Computed values

tetragonal Mg₃CaTe₄ [P4/mmm] by HSE -> computed least direct gap 1.38 eV, computed band gap with spin-orbit coupling 0.60 eV
monoclinic GeO₂ [P2₁/c] by HSE -> computed least direct gap 4.08 eV, density 6.33 g/cm³, energy above competing phases 29 meV/atom; vs observed: GeO2 (amorphous): density 3.629 g/cm³; GeO2 (rutile, P42/mnm): band gap 4.68 eV
orthorhombic Fe₃NaK₂O₆ [Cmc2₁] by r2SCAN+U -> computed least direct gap 3.12 eV
hexagonal Ga₃FeO₆ [P-6m2] by PBE0 -> computed least direct gap 4.01 eV, density 5.82 g/cm³, energy above competing phases 108 meV/atom; vs observed: Ga1.5Fe0.5O3 (alloy, C2/m): smallest direct gap 3.68 eV (film, doped, optical transmission)
triclinic TaY₂S₅ [P-1] by r2SCAN+rVV10 -> computed least direct gap 0.20 eV
orthorhombic Al₆Ni₇Na₃O₂₄ [Amm2] by HSE -> computed least direct gap 2.38 eV, density 3.89 g/cm³, energy above competing phases 144 meV/atom
orthorhombic SnScSbS₅ [Pnma] by r2SCAN+rVV10 -> computed least direct gap 1.19 eV
monoclinic NiCuNa₂F₆ [P2₁/c] by HSE -> computed least direct gap 4.57 eV